Simulation summary

| crystal | symmetry | theory | V/N [Å³ per atom] | experiment |
|---|---|---|---|---|
| La2Zr2O7 | Fd-3m | PBEsol | 14.1 | volume = 14.26 Å³/atom (diffraction) |
| PtPdSi2 | Pmn21 | PBE | 15.3 | - |
| Cu2Ga2SeS3 | I4/mmm | PBEsol | 16.1 | - |
| CaZn2As2 | P-3m1 | PET-MAD-S 1.6 (machine-learned potential) | 20.8 | volume = 21.03 Å³/atom (diffraction) |
| Al6As2N3P | P31m, no. 157 | PET-OMAD-S (machine-learned potential) | 15.6 | - |
| ordered Ga0.5AlIn0.5O3 | R3, no. 146 | SevenNet-l3i5 (machine-learned potential) | 10.1 | - |
| IrPtGe2 | Pmn21 | PBEsol | 15.7 | - |
| low quartz (O2Si) | - | MACE-MPA-0 (machine-learned potential) | 13.4 | volume = 12.56 Å³/atom (298 K, diffraction) |
| NiSeTe | P3m1, no. 156 | PET-OMat-S (machine-learned potential) | 20.4 | - |
| O8ScTaTi2 | I-4, no. 82 | PBE | 10.6 | - |
| O2Ti | Pnma, no. 62 | PBEsol | 16.5 | O2Ti (P42/mnm): volume = 10.41 Å³/atom (diffraction) |
| As3Ca2Cs4Rb | I4/mmm, no. 139 | PET-MAD-S 1.6+D3(BJ) (machine-learned potential) | 37.9 | - |
| AlB2-type B2Y | - | PBE | 12.1 | volume = 12.12 Å³/atom (diffraction) |
| ordered Mg0.5Zn0.5Te | Cm, no. 8 | PET-OMat-S+D3(BJ) (machine-learned potential) | 30.6 | - |
| Al2GaPAs2 | Imm2 | PBEsol | 22.0 | - |
| ordered In0.75Ga0.25P | Amm2, no. 38 | PBEsol | 24.0 | - |
| Si | Cmcm, no. 63 | GFN1-xTB (tight binding) | 22.0 | Si (Fd-3m): volume = 20.02 Å³/atom (diffraction) |
| MoNbSe4 | Cm, no. 8 | r2SCAN+D3(BJ) | 21.0 | - |
| SrHfZn3CdSb4 | Pm | PBEsol | 24.0 | - |
| Bi2TaSbO8 | Immm | MACE-MPA-0 (machine-learned potential) | 14.7 | - |
| NbO7Y3 | Cmcm, no. 63 | PBEsol | 12.9 | - |
| CN2Ta3 | R32, no. 155 | PBEsol | 10.8 | - |
| vacancy-ordered double perovskite Cs2I6Sn | - | PBE | 48.5 | volume = 43.67 Å³/atom (293 K, diffraction) |
| Cs2TeSe2 | Cmc21 | MACE-MPA-0 (machine-learned potential) | 42.3 | - |
| RuFe2Ni | P4/mmm | PBEsol | 11.5 | - |
| C5Ta3W2 | Immm, no. 71 | PBEsol | 10.7 | - |
| alpha-quartz GeO2 | P3121, no. 152 | rigid-ion Morse (force field) | 16.6 | volume = 13.53 Å³/atom (diffraction) |
| Ta3Ti | Fm-3m, no. 225 | PET-OMAD-S (machine-learned potential) | 17.3 | - |
| h-Al2Ti | - | PBE | 15.9 | volume = 16.09 Å³/atom (diffraction) |
| ordered InTe0.5S0.5 | Cm, no. 8 | r2SCAN+D4 | 31.3 | - |
| wurtzite GaN | - | PBE | 11.9 | volume = 11.52 Å³/atom (diffraction) |
| Zn5S2Se2Te | R3m | PBE | 23.3 | - |